With PET-MAD-S 1.6 (machine-learned potential), we obtain for SnCsI2Br perovskite (space group No. 123) (+1.5% uniaxial strain parallel to [100]) a volume of 45.6 Å³/atom.
Calculations on hercynite (Al2FeO4) (+1% uniaxial strain parallel to [110]) with PBE yield a volume of 9.9 Å³/atom. In experiments on unstrained Al2FeO4 (Fd-3m), the volume is 9.69 Å³/atom (diffraction).
Calculations on wurtzite SiC with PBEsol yield a volume of 10.4 Å³/atom. In the lab, it shows a volume of 10.34 Å³/atom (diffraction).
Calculations on γ-InSe (space group No. 160) with r2SCAN+D3(BJ) yield a volume of 29.6 Å³/atom.
With PBE, we obtain for Co2FeAl (space group Fm-3m) (+1% uniaxial strain along [001]) a volume of 11.7 Å³/atom.
With PBE+U, we obtain for monoclinic WFeSr2O6 a volume of 13.2 Å³/atom. As measured, WFeSr2O6 (P21/c) has a volume of 12.57 Å³/atom (diffraction).
With PBEsol, we obtain for HfPbO3 (space group No. 99) a volume of 14.0 Å³/atom. Experiment gives HfPbO3 (Pbam) a volume of 14.12 Å³/atom (diffraction).
Calculations on C15 LaAl2 with PBEsol yield a volume of 21.8 Å³/atom.
With PBE+U, we obtain for TlCrMo2O8 (space group P-3m1) a volume of 18.1 Å³/atom.
Calculations on rocksalt MgTe (under biaxial strain of +1.5% in the (001) plane) with PBEsol yield a volume of 26.3 Å³/atom. In the lab, unstrained MgTe (P63mc) shows a volume of 33.00 Å³/atom (diffraction).
With CHGNet 0.3.0 (machine-learned potential), we obtain for Al4NbMo (space group No. 3) (at a pressure of 10 GPa) a volume of 14.8 Å³/atom.
With RPBE, we obtain for PbBaOS (space group No. 160) (+2% uniaxial strain parallel to [0001]) a volume of 26.3 Å³/atom.
With rSCAN, we obtain for hexagonal close-packed Zn a volume of 14.5 Å³/atom. In the lab, Zn (P63/mmc) shows a volume of 15.21 Å³/atom (diffraction).
With PBE, we obtain for ordered Mg0.5Zn0.5O (space group No. 59) a volume of 9.9 Å³/atom.
Calculations on Ni3PtGe4 (space group No. 65) (at a pressure of 4 GPa) with PBEsol yield a volume of 13.0 Å³/atom.
Calculations on MgZn3O4 (space group Cm) with PBEsol yield a volume of 11.8 Å³/atom.